DFT results

SevenNet-l3i5 (machine-learned potential) gives trigonal Ta$_8$Si$_3$C [P$\bar{3}$m1] a heat of formation of -0.07 eV atom⁻¹.
r2SCAN+rVV10 gives cubic ordered Ti$_3$Al$_{0.5}$Ga$_{0.5}$C [Fm$\bar{3}$m] (remark: doubtful: it includes the strain energy of another functional's geometry) a heat of formation of -0.70 eV atom⁻¹.
PBEsol predicts that rhombohedral Zr$_2$B [R3m] has a heat of formation of -0.50 eV atom⁻¹.
MACE-MPA-0 (machine-learned potential) gives Lu2S2Te [Immm] a heat of formation of -1.83 eV atom⁻¹.
r²SCAN predicts that Hf2Sb [I4/mmm] has a heat of formation of -0.45 eV atom⁻¹.
r²SCAN predicts that trigonal CaH$_2$CdO$_2$Cl$_2$ [P3m1] has a heat of formation of -1.81 eV atom⁻¹.
PBEsol predicts that monoclinic CsRbLi$_2$HfSe$_4$ [P2] has a heat of formation of -1.30 eV atom⁻¹.
LDA gives tetragonal Pd$_2$Ge [P4/nmm] a heat of formation of -0.52 eV atom⁻¹.
PBEsol gives tetragonal Pb$_6$CdS$_7$ [I4/mmm] a heat of formation of -0.55 eV atom⁻¹.
r²SCAN predicts that In2GeTe4 [C2/m] (remark: doubtful: it includes the strain energy of another functional's geometry) has a heat of formation of -0.25 eV atom⁻¹.
r²SCAN predicts that monoclinic CdZn$_5$STe$_5$ [Cm] has a heat of formation of -0.59 eV atom⁻¹.
r²SCAN gives tetragonal Mo$_2$Ru$_3$ [I4/mmm] a heat of formation of 0.23 eV atom⁻¹.
HSE06 predicts that hexagonal Mo$_4$Al$_3$ [P6/mmm] has a heat of formation of -0.11 eV atom⁻¹.
r²SCAN gives Sr3BiBr3 [Pm-3m] a heat of formation of -2.05 eV atom⁻¹.
MACE-MPA-0 (machine-learned potential) predicts that monoclinic Zn$_4$VPN$_6$ [Cm] has a heat of formation of -0.43 eV atom⁻¹.
r2SCAN+rVV10 predicts that Sc3Ru2Au [P4/mmm] has a heat of formation of -0.76 eV atom⁻¹.
PBEsol+D3 predicts that Cd5S2Te3 [Imm2] has a heat of formation of -0.42 eV atom⁻¹.
Experimentally, MgNb2O6 (Pbcn) has a formation enthalpy of -2576 kJ/mol (powder, DSC heat of reaction of MgO with Nb2O5). HSE06 gives monoclinic magnesium metaniobate (MgNb$_2$O$_6$) [C2/m] a heat of formation of -2.77 eV atom⁻¹.
r²SCAN gives orthorhombic Hf$_6$MoW$_2$Pd$_3$ [Cmmm] a heat of formation of -0.39 eV atom⁻¹.
PBEsol predicts that tetragonal RuCu [I4$_1$/amd] has a heat of formation of 0.25 eV atom⁻¹.
r²SCAN gives tetragonal ordered Hf$_{0.25}$Zr$_{0.75}$GeSb [I4mm] a heat of formation of -0.62 eV atom⁻¹.
r²SCAN predicts that orthorhombic TaNb$_2$P$_5$ [Cmc2$_1$] has a heat of formation of -0.40 eV atom⁻¹.
r²SCAN gives tetragonal AgCuZnGeSe$_4$ [I$\bar{4}$] a heat of formation of -0.40 eV atom⁻¹.
AM05 gives hexagonal Pd$_2$Au$_3$In$_3$ [P$\bar{6}$2m] (remark: doubtful: it includes the strain energy of another functional's geometry) a heat of formation of -0.33 eV atom⁻¹.
SCAN+rVV10 predicts that cubic Rb$_2$VMnF$_6$ [Fm$\bar{3}$m] has a heat of formation of -3.10 eV atom⁻¹.
Measurements on YIr2 (Fd-3m) find a formation enthalpy of -178 kJ/mol (give or take 0.029, by direct-synthesis calorimetry). r²SCAN predicts that cubic Laves phase YIr$_2$ has a heat of formation of -0.90 eV atom⁻¹.
HSE06 predicts that trigonal TaTiC [P31m] has a heat of formation of -0.69 eV atom⁻¹.
PET-OMat-S (machine-learned potential) predicts that monoclinic AuCd$_2$InSe$_4$ [Cm] has a heat of formation of -0.46 eV atom⁻¹.
RPA@PBEsol predicts that tetragonal HfTiMoAu [P4mm] (remark: doubtful: it includes the strain energy of another functional's geometry) has a heat of formation of -0.33 eV atom⁻¹.
PBEsol predicts that tetragonal Ti$_2$HfZn$_3$ [P4/mmm] has a heat of formation of -0.21 eV atom⁻¹.
HSE06 gives K2HfF4Br2 [C2/m] (remark: doubtful: it includes the strain energy of another functional's geometry) a heat of formation of -2.99 eV atom⁻¹.
vdW-DF-cx predicts that orthorhombic ordered TiSi$_{0.5}$Ge$_{0.5}$ [Pmmm] (remark: doubtful: it includes the strain energy of another functional's geometry) has a heat of formation of -0.55 eV atom⁻¹.